Calculated properties

OSZn2 (I-42d, tetragonal), (110)-oriented surface, 7.0 Å film
functional: PBEsol
electron affinity (EA): 4.3 eV

ZnSe (R3m), (11-20) surface, 8.0 Å film
functional: PBEsol
IP: 5.8 eV
experimental value: ZnSe (F-43m): ionisation energy 6.76 eV

rhodium trifluoride (Fd-3m, cubic), neutral F vacancy (VF), 32-atom cell
functional: r2SCAN
total spin moment m_s of the cell: 1 μ_B
largest on-site spin moment: 0.329 μ_B

spinel GeCu2O4 (I41/amd)
functional: PBEsol
remark: doubtful: it relaxed to a cell whose proportions differ from the given one's by over 8%
largest on-site spin moment: 0.553 μ_B
experimental value: ordered moment 0.89 μB (for Cu, roughly, at 2 K, by neutron diffraction, on a powder)

Cd4Hg2Se3Te3 (P3m1, trigonal), neutral Cd vacancy (VCd) (site 3 of 4), 36-atom cell, from the pure elements
functional: LDA
remark: doubtful: it includes the strain energy of another functional's geometry
energy of formation: 3.4 eV

Mg2Pd3Zn4 (C2/m), (001) surface, 15.0 Å film
functional: vdW-DF-cx
density of states within about 0.2 eV of the Fermi energy: 0.314 states/eV per atom

Nb3Ru5Ti2 (C2/m, monoclinic)
functional: r2SCAN
density of states within about 0.2 eV of the Fermi energy: 0.647 states/eV per atom

YRhNiB2C (I-4m2)
functional: r2SCAN
theoretical E_g: 0.0 eV

HgZn4S2Te3 (R3m), (11-20) surface, 8.3 Å film
functional: LDA
IP: 5.4 eV

La4Mg3 (Cmmm, orthorhombic), neutral Mg vacancy (VMg) (site 1 of 2), 28-atom cell, Mg-rich
functional: rMS-RPBEl
remark: doubtful: it includes the strain energy of another functional's geometry
energy of formation: 0.8 eV

A15 tungsten, (311)-oriented surface, 4.4 Å film
functional: r2SCAN
average nearest-neighbour interatomic distance: 2.498 Å
z_max − z_min of the slab's atomic positions: 3.377 Å
shortest interatomic distance: 2.406 Å

Fe5O8 (C2/m, monoclinic)
functional: r2SCAN
theoretical E_g: 0.0 eV

MoIr2Al (P4/mmm), Mn substituting for Ir, 1 in 16
functional: HSE06
density of states within about 0.4 eV of the Fermi energy: 0.267 states/eV per atom

Ge3Si4Sn5 (P3m1, trigonal), neutral Sn vacancy (VSn) (site 5 of 5), 36-atom cell, from the pure elements
functional: PBEsol
remark: doubtful: a label or description may not fit the structure that was computed
energy of formation: -0.2 eV

CrW (P4/nmm, tetragonal)
functional: PBEsol
E_form: 0.1 eV atom⁻¹

Al2Pd (Fm-3m, cubic), substitutional Sc impurity at the Al site (ScAl), 1 in 16
functional: PBEsol
substitution energy E_sub: 0.1 eV